{"formula": "indium antimonide", "case": "thin film exposing the (110) face, ~9 Å thick", "xc": "LDA", "ionization energy [eV]": 4.82}
{"formula": "InGaSSe", "sg": "R3m, #160", "case": "two-dimensional crystal, 1L", "xc": "rev-vdW-DF2", "remark": "doubtful", "ionization energy [eV]": 6.59}
{"formula": "GaAlPSb", "sg": "R3m", "case": "(11-20) surface, 4.1 Å film", "xc": "GGA-PBEsol", "ionization energy [eV]": 5.35}
{"formula": "ordered AlP0.5As0.5", "sg": "R3m, #160", "case": "(11-20) surface plane, 11.8 Å slab", "xc": "RPBE", "ionization energy [eV]": 5.43}
{"formula": "thortveitite-type magnesium pyroarsenate", "sg": "C2/m, #12", "case": "(1 1 0) surface plane, 15.3 Å slab", "xc": "GGA-PBE", "ionization energy [eV]": 7.59}
{"formula": "Li2GaAlO4", "sg": "C2/m, #12", "case": "(0 1 0) surface plane, 7.1 Å slab", "xc": "HSE06@PBE", "ionization energy [eV]": 7.11}
{"formula": "Bi3SbSe6", "case": "neutral Se vacancy (VSe) (site 1 of 6) in a sheet, supercell of 20 atoms", "xc": "GGA-PBEsol", "remark": "doubtful", "ionization energy [eV]": 5.22}
{"formula": "β-silicon nitride", "case": "(0001) surface plane, 7.3 Å slab", "xc": "r²SCAN", "ionization energy [eV]": 6.02}
{"formula": "rhombohedral BiAlO3", "sg": "R3c", "case": "(11-20) surface, 10.8 Å film", "xc": "GGA-PBE", "ionization energy [eV]": 5.72}
{"formula": "hafnium oxide", "case": "thin film exposing the (100) face, thickness of about 9 Å, with substitution of the outermost Hf by Zr", "xc": "LDA", "ionization energy [eV]": 5.48}
{"formula": "boron oxide", "sg": "R-3c, #167", "case": "two-dimensional crystal, 2-layer slab", "xc": "rev-vdW-DF2", "ionization energy [eV]": 7.32}
{"formula": "zinc telluride", "sg": "F-43m, #216", "case": "(1 1 0) surface plane, 10.9 Å slab", "xc": "GGA-PBEsol", "ionization energy [eV]": 5.24, "experiment": "ionisation energy = 5.76 eV ((110) face)"}